First-principles data

YAuSn (P63mc) / r2SCAN+rVV10 / average volume per atom 23.2 Å³/atom [expt.: volume 22.87 Å³/atom (diffraction)]
NaCl-type ThS / GGA-PBE / average volume per atom 23.4 Å³/atom [expt.: volume 22.80 Å³/atom (diffraction)]
trigonal Lu2O2S (P-3m1, No. 164) / r2SCAN meta-GGA / average volume per atom 15.4 Å³/atom
orthorhombic WVSi4 (F222, No. 22) / r2SCAN meta-GGA / average volume per atom 13.0 Å³/atom